Calculated properties

Formula; Space group; System; Functional; Remark; Highest phonon wavenumber at q = 0 (without LO–TO splitting) [cm-1]; lab value
Zr2GeN; P63/mmc, hexagonal; -; PET-OMat-S (machine-learned potential); without LO-TO splitting; 485; -
VRh; Pm-3m; -; optPBE-vdW; without LO-TO splitting; 156; -
CaIr2SiGe; I4mm, tetragonal; (100) biaxial strain, ε_∥ = +2%, ε_⊥ = 0; DFT (PBEsol); without LO-TO splitting; 382; -
Ca-Ga compound Ca5Ga; P4/mmm, tetragonal; -; DFT (PBEsol); without LO-TO splitting; 173; -
SnWMoTe6 (tin tungsten molybdenum telluride); Cm, monoclinic; -; rVV10; without LO-TO splitting; 238; -
RbLaF4; P4/mmm; -; PET-MAD-S 1.6 (machine-learned potential); without LO-TO splitting; 370; -
ICl3 (iodine trichloride); P-1, triclinic; at a pressure of 4 GPa; r2SCAN+D3(BJ); without LO-TO splitting; 359; -
FeSi (iron monosilicide); Pm-3m, cubic; (001) biaxial strain, ε_∥ = +3%, ε_⊥ = 0; PET-MAD-S 1.6 (machine-learned potential); without LO-TO splitting; 297; unstrained FeSi (cubic B20, P213): highest zone-centre phonon 436 cm⁻¹ (Raman scattering)